DFT results

## ordered BiSbSe₀.₅Te₂.₅, two-dimensional structure
HSE03 results
remark: doubtful
VBM depth below vacuum: 5.36 eV

## LuLi₂Cl₅ (space group #87)
SevenNet-l3i5 (machine-learned potential) results
formation energy: -2.01 eV per atom

## wurtzite Si₀.₅Ge₀.₅ (space group #186)
r²SCAN results
Voigt–Reuss–Hill shear modulus: 62.77 GPa
VRH-averaged elastic modulus E: 151.1 GPa
energy difference ΔE with respect to the zincblende phase: 14.37 meV per atom

## SnS₂ (space group #122)
GGA-PBE results
remark: doubtful: it relaxed to a cell whose proportions differ from the given one's by over 8%
minimum optical phonon frequency ω_min at the Γ point (imaginary modes negative): 65.68 cm⁻¹

## Hg2BrI (space group I4mm), +3% biaxial strain in the (110) plane
GGA-PBEsol results
minimum optical phonon frequency ω_min at the Γ point (imaginary modes negative): 15.48 cm⁻¹
mean electronic dielectric constant ε_∞: 7.408
n_∞ (orientational average): 2.722

## Pb2HfSnO6 (space group P4mm), P4mm order with 33% unlike pairs
r²SCAN results
energy relative to the ordered I4mm structure: 8.069 meV per atom

## ordered W₀.₅Mo₀.₅N (space group #164)
revTPSS results
density of electronic states g(E) within roughly 0.2 eV on either side of the Fermi level: 0.427 states/eV per atom
Fermi-surface average of v_F: 7.482 10⁵ m/s

## GeSn2N4 (space group P21/m)
AM05 results
remark: doubtful: it includes the strain energy of another functional's geometry
formation energy: 0.14 eV per atom

## PbCuZr (space group #194)
PET-OMat-S (machine-learned potential) results
incompressibility: 96 GPa

## SrReH9 (space group P63/mmc)
GGA-PBE results
remark: without LO-TO splitting
highest-frequency Γ mode without LO–TO splitting: 2096 cm⁻¹

## SnSSe, two-dimensional structure, at the lattice parameters of TiSSe
HSE03 results
theoretical band gap: 0.67 eV

## Li3RuC4 (space group Immm)
GGA-PBEsol results
remark: without LO-TO splitting
highest-frequency Γ mode without LO–TO splitting: 1701 cm⁻¹

## ordered In₀.₅Al₀.₅ScO₃ (space group #146), +1% isotropic strain within the (0001) plane
LAK results
theoretical band gap: 4.52 eV

## zinc-blende BeSe (space group #216), -1% uniaxial deformation along [110]
DFT-LDA results
volume: 16.4 Å^3/atom

## GaNa₂BC₂ (space group #187)
DFT-LDA results
density of electronic states g(E) within roughly 0.2 eV on either side of the Fermi level: 0.140 states/eV per atom

## LiGaI4, sheet
DFT-LDA results
VBM depth below vacuum: 6.08 eV

## Pb₂ZrBa₃O₉ (space group #164)
SevenNet-0+D3(BJ) (machine-learned potential) results
volume: 15.8 Å^3/atom

## alpha-Sn (space group #227)
r²SCAN results
mass per unit volume: 5.574 g/cm^3
average nearest-neighbor distance: 2.843 Å
a-axis lattice constant: 6.565 Å
mean Sn-site bond distance (CN = 4): 2.843 Å
measured: density 5.769 g/cm³ (gray, cubic, 298 K), a = 6.489 Å (α (gray tin, diamond cubic), 298 K)

## Ni₂CoHfSi₄ (space group #6), +1% uniaxial deformation along [100]
GGA-PBEsol results
a-axis lattice constant: 5.304 Å
b lattice parameter: 3.650 Å
lattice parameter c: 5.440 Å
mass per unit volume: 7.532 g/cm^3
average nearest-neighbor distance: 2.320 Å
smallest first-neighbour distance of cobalt: 2.192 Å

## AgNaClBr (space group #160)
rSCAN results
theoretical lowest direct bandgap: 2.933 eV

## CoLiOSe (space group #160), under 3 GPa pressure
r²SCAN results
remark: doubtful
hole effective mass (harmonic mean over directions): 3.314 m0

## Ta₃Hf₂C₅ (space group #12), -1% uniaxial deformation along [010]
GGA-PBE results
remark: doubtful
ΔE vs. the undeformed cell: 2.650 meV per atom

## SiGe₂N₄ (space group #11), +4.5% shear, axes [001] and [010]
HSE06@PBE results
theoretical lowest direct bandgap: 4.166 eV

## Sn₄Pt (space group #68), -1.2% isotropic strain within the (001) plane
DFT-LDA results
volume: 22.5 Å^3/atom
measured: unstrained Sn4Pt (Ccce): volume 23.39 Å³/atom (diffraction)

## Al₂GaAs₃ (space group #156), +1.2% isotropic strain within the (0001) plane
GGA-PBEsol results
strain component in the direction normal to (0001): -0.624 %

## zinc-blende MgS
WC results
remark: doubtful: it includes the strain energy of another functional's geometry
total energy with respect to the NaCl-type structure: 80.74 meV per atom

## rutile GeO₂ (space group #136), +2% uniaxial deformation along [001]
GGA-PBEsol results
volume: 9.5 Å^3/atom
measured: unstrained GeO2 (P42/mnm): volume 9.26 Å³/atom (diffraction)

## Ga₂NP (space group #156), +1.2% uniaxial deformation along [0001]
WC results
density of electronic states g(E) within roughly 0.2 eV on either side of the Fermi level: 0.090 states/eV per atom

## PaYO₄ (space group #141)
r²SCAN results
theoretical lowest direct bandgap: 3.385 eV

## ordered Ge₀.₉Si₀.₁ (space group #119), +1.2% shear, axes [001] and [100]
GFN1-xTB (tight binding) results
remark: without LO-TO splitting
highest-frequency Γ mode without LO–TO splitting: 312 cm⁻¹

## K2Si4O9 (space group P-1), -2.4% uniaxial strain along [100]
GGA-PBEsol results
theoretical band gap: 4.60 eV

## HfLi₈O₆ (space group #148), +3% uniaxial deformation along [0001]
MACE-MPA-0 (machine-learned potential) results
ΔE vs. the undeformed cell: 3.924 meV per atom
uniaxial stress (tension positive): 4.512 GPa